DFT results

crystal, symmetry, system, measured, functional, remark, result
D03 Fe3Ga, Fm-3m, -, -, vdW-DF-C09, doubtful: it includes the strain energy of another functional's geometry, energy of formation -0.07 eV/atom
ZrHfCN, Cm, -, -, DFT (PBEsol), -, density of states within about 0.2 eV of the Fermi level 0.231 states/eV per atom
Al₂AsSb, P3m1, -1% uniaxial strain along [0001], -, DFT (PBE), -, volume 26.6 Å³/atom
tetragonal hafnium(IV) oxide, -, +1.5% uniaxial strain along [100], unstrained HfO2 (P21/c): volume 11.53 Å³/atom (diffraction), PET-OMAD-S (machine-learned potential), -, volume 10.9 Å³/atom
zirconium molybdenum nitride (ZrMoN₂), P6̄m2, -0.5% biaxial strain in the (0001) plane, -, PET-OMAD-S (machine-learned potential), -, lowest optical phonon at the zone centre (negative if imaginary) 146.4 cm⁻¹
intermetallic AgAl₃, P4/mmm, -, -, DFT (PBE), -, volume 16.8 Å³/atom
NaAgS, Pnma, at 4 GPa, -, DFT (PBE), -, volume 18.3 Å³/atom
cubic calcium hafnium oxide, -, at 6 GPa, -, GW (G0W0@LDA), -, calculated smallest direct gap 6.135 eV